DFT results

hcp Rh [P63/mmc], at 8 GPa by DFT-r2SCAN -> electronic DOS in a window of about ±0.2 eV centered on the Fermi energy 1.562 states/eV per atom, Drude plasma energy ħω_p averaged over directions 8.685 eV, unscreened plasma energy in the basal plane 8.144 eV, ħω_p,c 9.678 eV, orientation-averaged ρλ product 3.626 10⁻¹⁶ Ω m², basal-plane resistivity scaling figure of merit (ρ0λ) 4.453 10⁻¹⁶ Ω m² [experimental value: Rh (Fm-3m): product of resistivity and mean free path = 4.5 10⁻¹⁶ Ω m² (film, by Fuchs' model, Fuchs-Sondheimer fit of resistivity against thickness); Rh (Fm-3m) at ambient pressure: plasma energy = 4.16 eV (from infrared Drude fit, optical), plasma energy = 5.19 eV (from infrared Drude fit, optical)]
ReO3-type scandium fluoride by DFT-r2SCAN -> average ε∞ 2.122, isotropically averaged refractive index n(λ → ∞) 1.457, extraordinary minus ordinary refractive index 0.000 [experimental value: refractive index = 1.401 (at 589 nm, only one index listed)]
LaYGa₂ intermetallic [P4/mmm, tetragonal] by WC -> electronic DOS in a window of about ±0.2 eV centered on the Fermi energy 0.530 states/eV per atom, mean Fermi speed 4.078 10⁵ m/s
CrIr [P4/mmm] by DFT-PBEsol -> electronic DOS in a window of about ±0.4 eV centered on the Fermi energy 1.064 states/eV per atom, frequency of the highest optical mode at Γ in the computed cell 230.9 cm⁻¹
VFe₄AlSi₂ (vanadium iron aluminum silicide) [R-3m, rhombohedral], -1.5% isotropic strain within the (10-10) plane by DFT-r2SCAN -> lowest zone-center optical phonon frequency (negative if imaginary) 213.6 cm⁻¹
BaMgAu₂Al₂ intermetallic [P-3m1, trigonal] by DFT-r2SCAN -> cell parameter a 4.503 Å, c 7.921 Å, mass density 7.277 g/cm³, mean nearest-neighbour (NN) spacing 2.831 Å
Al2B3N5 [I-4m2], +2% biaxial strain in the (100) plane by AM05 -> calculated electronic band gap 2.20 eV
SrO₂ (strontium peroxide) [Cmcm, orthorhombic], -1% axial strain in the [100] direction by B3LYP -> calculated min. direct gap 5.061 eV